{"compound": "Pd(IO3)2", "space_group": "Pbca", "method": "hybrid DFT (HSE06)", "formation energy [eV/atom]": -0.24}
{"compound": "B1 LiCl", "measured": "longitudinal speed of sound = 5.26 km/s (NaCl structure, polycrystal, derived from elastic constants and density, VRH average), transverse speed of sound = 3.052 km/s (rock salt, 295 K, Hill average of measured single-crystal constants, ultrasonic pulse), Debye temperature = 422 K (calorimetric, low-temperature limit)", "method": "DFT (PBE)", "longitudinal speed of sound [km/s]": 5.35, "transverse speed of sound [km/s]": 3.14, "Debye temperature [K]": 400}
{"compound": "wurtzite BeO", "measured": "zone-centre TO phonon = 722 cm⁻¹ (wurtzite, E1, Raman spectroscopy)", "method": "DFT (LDA)", "remark": "the highest polar mode's", "TO phonon at Γ [cm⁻¹]": 758}
{"compound": "intermetallic ErAu2", "space_group": "#139", "measured": "a = 3.662, c = 8.92 Å (MoSi2 type)", "method": "r2SCAN+rVV10", "lattice constant a [Å]": 3.660, "lattice constant c [Å]": 8.900}
{"compound": "terbium boride (TbB4)", "space_group": "#127", "method": "vdW-DF2", "formation energy [eV/atom]": -0.55}
{"compound": "calcium copper oxide (Ca2CuO3)", "space_group": "#71", "method": "r2SCANh", "elastic constant C33 [GPa]": 280, "elastic constant C44 [GPa]": 118, "elastic constant C66 [GPa]": 44.1}
{"compound": "pyrochlore La2Hf2O7", "space_group": "Fd-3m", "measured": "La2Hf2O7 (pyrochlore, Fd-3m): optical gap = 5.55 eV (film, indirect, annealed at 950 C, transmittance Tauc plot)", "method": "revPBE+D3", "calculated band gap [eV]": 4.29}
{"compound": "magnetite (Fe3O4)", "space_group": "Fd-3m", "measured": "a = 8.4 Å (approximate value)", "method": "PBE0", "lattice constant a [Å]": 8.413}
{"compound": "YbCd6", "space_group": "I23", "measured": "a = 15.638 Å (diffraction)", "method": "DFT (PBEsol)", "lattice constant a [Å]": 15.416}
{"compound": "skutterudite CoAs3", "space_group": "Im-3", "measured": "volume = 17.26 Å³/atom (diffraction)", "method": "BEEF-vdW", "volume [Å³/atom]": 18.0}
{"compound": "europium zinc phosphide (EuZn2P2)", "space_group": "#164", "measured": "saturation moment per atom = 1.4 μB (trigonal anti-La2O3 (CaAl2Si2) type, single crystal, in a saturating field, magnetisation versus field)", "method": "vdW-DF2", "magnetic moment [μB/atom]": 1.39}
{"compound": "Ca12Al14O33", "space_group": "I-4", "method": "RPBE", "remark": "the highest of several in any direction", "LO phonon at Γ [cm⁻¹]": 873}
{"compound": "LiNO3", "space_group": "#167", "method": "revPBE", "volume [Å³/atom]": 10.9}
{"compound": "corundum-type Mg4Ta2O9", "space_group": "#165", "system": "on the r2SCAN structure", "method": "mBJ", "calculated band gap [eV]": 5.89}
{"compound": "TbFeO3", "space_group": "Pnma", "measured": "ordered moment = 4.8 μB (for Fe, 1.5 K, neutron diffraction)", "method": "PBE0", "remark": "4f moments left out", "spin moment of Fe [μB]": 3.98}
{"compound": "MnPSe3", "space_group": "#148", "measured": "a = 6.38, c = 20.023 Å (295 K, powder X-ray diffraction)", "method": "SCAN", "lattice constant a [Å]": 6.369, "lattice constant c [Å]": 20.696}
{"compound": "alpha-PdSn2", "measured": "volume = 21.37 Å³/atom (diffraction)", "method": "hybrid DFT (HSE06)", "volume [Å³/atom]": 21.7}
{"compound": "copper oxide (Cu4O3)", "space_group": "#141", "system": "on the r2SCAN structure", "measured": "Cu4O3 (I41/amd): band gap = 1.34 eV (film, UV-visible transmission)", "method": "HLE17", "calculated band gap [eV]": 0.53}
{"compound": "Gd3Ga5O12", "space_group": "Ia-3d", "method": "revPBE", "formation energy [eV/atom]": -2.34}
{"compound": "Li2GeO3", "space_group": "#36", "method": "vdW-DF-cx", "remark": "without LO-TO splitting", "highest zone-center phonon [cm-1]": 789}
{"compound": "GdPt", "space_group": "Pnma", "measured": "formation enthalpy = -218.6 kJ/mol, or -1.133 eV/atom (powder, direct synthesis calorimetry)", "method": "hybrid DFT (HSE06)", "formation energy [eV/atom]": -1.27}
{"compound": "trigonal CsNO3", "measured": "formation enthalpy = -506.1 kJ/mol (298.15 K, National Bureau of Standards evaluation of thermochemical measurements)", "method": "PET-OMat (a learned potential that was trained on PBE), at its own relaxed structure and not DFT's", "formation energy [eV/atom]": -1.01}
{"compound": "rock-salt RbCl", "measured": "zone-centre LO phonon = 173 cm⁻¹ (NaCl structure, 80 K, inelastic neutron scattering)", "method": "r2SCANh", "highest phonon at Γ with LO-TO splitting [cm⁻¹]": 173, "LO phonon at Γ [cm⁻¹]": 173}
{"compound": "Fe2P-type Pd2Ge", "method": "DFT (r2SCAN)", "volume [Å³/atom]": 15.1}
{"compound": "double perovskite Cs2NaFeCl6", "space_group": "#225", "measured": "optical gap = 2.1 eV (roughly, at room temperature, by optical absorption and photoluminescence, on a single crystal)", "method": "HSE06+D3", "calculated band gap [eV]": 3.15}
{"compound": "neodymium boride (NdB6)", "space_group": "#221", "measured": "volume = 10.05 Å³/atom (diffraction)", "method": "BEEF-vdW", "volume [Å³/atom]": 10.1}
{"compound": "barium vanadium oxide (Ba3V2O8)", "space_group": "#166", "system": "on the r2SCAN structure", "measured": "band gap = 3.8 eV (powder, diffuse reflectance)", "method": "r2SCAN with spin-orbit coupling", "calculated band gap [eV]": 4.18}
{"compound": "rock-salt NaH", "measured": "volume = 14.53 Å³/atom (diffraction)", "method": "MACE-MPA-0 (a learned potential that was trained on PBE), at its own relaxed structure and not DFT's", "volume [Å³/atom]": 14.4}
{"compound": "MnP-type IrSi", "space_group": "Pnma", "system": "on the r2SCAN structure", "measured": "formation enthalpy = -129 kJ/mol, or -0.667 eV per atom", "method": "RPA", "formation energy [eV/atom]": -0.64}
{"compound": "tetragonal Ta5Si3", "measured": "a = 9.82 Å (T1, tetragonal)", "method": "PBE0", "lattice constant a [Å]": 6.510, "lattice constant c [Å]": 11.887}
{"compound": "cadmium indium sulfide (CdIn2S4)", "space_group": "#227", "measured": "refractive index = 2.55", "method": "PBE+D3", "remark": "of the electrons alone, at long wavelengths", "refractive index": 2.67, "birefringence": 0.000}
{"compound": "C15 LaPt2", "space_group": "Fd-3m", "method": "DFT (r2SCAN)", "cohesive energy [eV per atom]": 6.25}